Simulation summary

ordered Ga0.5Al0.5N in No. 26, -2% biaxial strain in the (001) plane
functional: WC
calculated band gap: 3.15 eV

AgF4H2K in No. 97
functional: DD-r2SCANH+SOC
calculated band gap: 8.15 eV

Sr2Ca2P2S in I4/mmm
functional: DD-RSH-CAM
calculated band gap: 1.73 eV

Mo in No. 229, +1.5% uniaxial strain along [001]
functional: HSE06
calculated band gap: 0.00 eV
experiment: unstrained Mo (Im-3m): band gap 0 eV (a metal, no gap)

K2NiO2S2Sr2 in No. 139, on the lattice of Sr2K2NiO2Se2
functional: HSE06
remark: doubtful
calculated band gap: 1.57 eV

GaIO6Ra in No. 149
functional: r2SCAN+D4
calculated band gap: 3.13 eV

AlRh5 in No. 123
functional: MS1
calculated band gap: 0.00 eV

AgIn2La in No. 160, on the lattice of SrAgIn2
functional: HSE06
calculated band gap: 0.00 eV

ordered ZnS0.25Se0.75 in No. 8
functional: GW (G₀W₀@HSE06)
calculated band gap: 3.08 eV

CoCrCuS4 in No. 16
functional: LDA
calculated band gap: 0.00 eV

O4PtSn in No. 109
functional: r2SCAN-L
calculated band gap: 0.91 eV

C7Si4Ti3 in No. 160
functional: HSE12s+SOC
calculated band gap: 1.47 eV

Ba2O6TaTl in No. 225
functional: LDA
calculated band gap: 2.55 eV

BaCdAu2Ag in F222
functional: HISS
calculated band gap: 0.00 eV

GeNiZn in No. 129
functional: LDA
calculated band gap: 0.00 eV

B3Ca5FO9 in No. 8, -0.75% uniaxial strain along [010]
functional: DD-r2SCANH
calculated band gap: 8.06 eV

Al2InP2Sb in No. 44
functional: HSE06
calculated band gap: 1.18 eV

D019 YMg3 in P63/mmc
functional: LDA
calculated band gap: 0.00 eV

CaO2 in No. 15, +1% uniaxial strain along [010]
functional: DD-RSH-CAM
calculated band gap: 7.93 eV

Ba3Lu4O9 in No. 155, +1% biaxial strain in the (0001) plane
functional: HSE06
calculated band gap: 4.63 eV
experiment: unstrained Ba3Lu4O9 (R3): band gap 5.64 eV (powder, diffuse reflectance)

IrZr2 in No. 140, +1.5% shear strain between [100] and [001]
functional: HSE06
calculated band gap: 0.00 eV
experiment: unstrained IrZr2 (I4/mcm): band gap 0 eV (a metal, no gap)

Pt3P2 in P-4m2
functional: HSEsol
calculated band gap: 0.00 eV

TaPd in P4/nmm, +1.5% biaxial strain in the (001) plane
functional: HSE06
calculated band gap: 0.00 eV

Ag2Bi3In4Ni2Sb in No. 5
functional: PBEsol+DMFT
calculated band gap: 0.00 eV